Ca2Au4GaGe3 (P-4m2) by MACE-MPA-0 (machine-learned potential) => average volume per atom 21.2 Å³ per atom
LaCu₂BiO₂Se₂ (P4mm) by PBEsol+U => average volume per atom 17.2 Å³ per atom
Ni2Cu3Au3 (P2/m) by r2SCAN meta-GGA => average volume per atom 13.8 Å³ per atom
ScNi3Ga2 (P63/mmc) by HSE06 hybrid DFT => average volume per atom 13.5 Å³ per atom
CaOF (C2/m) by optPBE-vdW => average volume per atom 13.5 Å³ per atom
CrAl₁₂ (Im3̄) by AM05 => average volume per atom 15.9 Å³ per atom
MgCd2HgS4 (I-42m), +1.6% uniaxial strain along [100] by MACE-MPA-0 (machine-learned potential) => average volume per atom 25.7 Å³ per atom
Ca₂RhO₄ (I4/mmm) by LAK => average volume per atom 12.9 Å³ per atom
CdZn₃O₄ (P4̄m2) by MACE-MPA-0 (machine-learned potential) => average volume per atom 13.4 Å³ per atom
BaCa₃Rh₆Cu₂ (R3m) by DFT (PBEsol) => average volume per atom 17.5 Å³ per atom
Ga4Si2TeSe (I-4) by DFT (PBEsol) => average volume per atom 24.6 Å³ per atom
La₆HfSc₂ (C2/m), ordering with C2/m symmetry, 33% of pairs unlike by SevenNet-0 (machine-learned potential) => average volume per atom 32.2 Å³ per atom
CaY₂TiP₄ (P2/m) by DFT (PBEsol) => average volume per atom 20.2 Å³ per atom
RhIn₃ (P4₂/mnm) by DFT (PBEsol) => average volume per atom 21.7 Å³ per atom
KSmSe₂ (R3̄m), +2% uniaxial deformation along [112̄0] by DFT (PBEsol) => average volume per atom 29.8 Å³ per atom
PbCdTeSe (P4/mmm) by DFT (PBEsol) => average volume per atom 27.9 Å³ per atom
cubic LaAlO₃ (Pm3̄m) by PET-OMat-S (machine-learned potential) => average volume per atom 11.1 Å³ per atom; vs lab value: volume = 11.08 Å³/atom (diffraction)
Zr2ZnAl (Pmmm) by HSE12 => average volume per atom 18.9 Å³ per atom
Ba₂AuAg₃Ge₄ (P4̄m2) by r2SCAN meta-GGA => average volume per atom 23.0 Å³ per atom
Ta₅W₄Ni (P4/mmm) by HISS => average volume per atom 16.2 Å³ per atom
Mo₄Rh₃Ni₃ (P3m1) by MACE-MPA-0 (machine-learned potential) => average volume per atom 14.0 Å³ per atom
wurtzite ZnS (P63mc) by TM => average volume per atom 19.4 Å³ per atom; vs lab value: volume = 19.81 Å³/atom (diffraction)
Co₃NP (Cmcm) by r2SCAN meta-GGA => average volume per atom 9.5 Å³ per atom
TiNb2 (Cmcm), -1% biaxial strain in the (100) plane by DFT (PBEsol) => average volume per atom 17.0 Å³ per atom